1. AsSe2 (space group P21), (11-1) surface: r2SCAN+rVV10 surface energy σ 0.24 J m⁻²
2. B2 C1 Er1 Rh2 (space group I4/mmm, #139): GGA-PBEsol shear modulus 48 GPa, Young's modulus 135 GPa
3. Ge1 N2 Ti3 (space group P63/mmc, #194): r²SCAN r2SCAN resistivity of a square wire of width 8 nm at 300 K, including any spin-orbit correction 55.1 μΩ-cm, Drude relaxation time at 300 K 8.79 fs, phonon-limited resistivity at 77 K from the Ziman formula (r2SCAN, including any spin-orbit correction) 3.46 μΩ-cm, unscreened plasma frequency ω_p from the r²SCAN functional 3.62 eV, d ln ρ_e-ph/dT at T = 300 K (r2SCAN, SOC-corrected where applicable) 0.437 % per K, r2SCAN electrical resistivity anisotropy ratio (max/min, including any SOC correction) 1.18
4. Lu1 Mg2 (space group Fd-3m, #227): r²SCAN lowest principal value of ρ_e-ph at 300 K from the r2SCAN functional 18.20 μΩ-cm
5. Ca4CdSe5 (space group R3m), (11-23) surface: r²SCAN surface energy σ 0.53 J m⁻²
6. Au4 Ca5 (space group P21/c, #14): r2SCAN+rVV10 calculated E_gap 0.00 eV
7. Ba2 H6 Mn1 O6 (space group P21/c, #14): r2SCAN+U average volume per atom 11.0 Å³/atom; vs lab value: volume 11.10 Å³/atom (298 K, diffraction)
8. Ge1 Sc2 Te4 (space group C2/m, #12), temperature: 300, grain: 50: r²SCAN r2SCAN Boltzmann-transport lattice thermal conductivity κ_l along the best-conducting direction at 300 K 1.28 W/(m·K), average LTC at 300 K excluding isotope scattering, from r2SCAN Boltzmann transport calculations 0.96 W/(m·K), four-phonon scattering fraction for heat-carrying modes at 300 K from the Boltzmann transport equation with r2SCAN 20.0 %, κ-weighted median phonon MFP (r2SCAN, BTE, 300 K) 10.5 nm, κ_L along a at 300 K (BTE, r2SCAN) 0.68 W/(m·K), lattice contribution to the thermal conductivity along b at 300 K (Boltzmann transport, r2SCAN meta-GGA) 1.28 W/(m·K)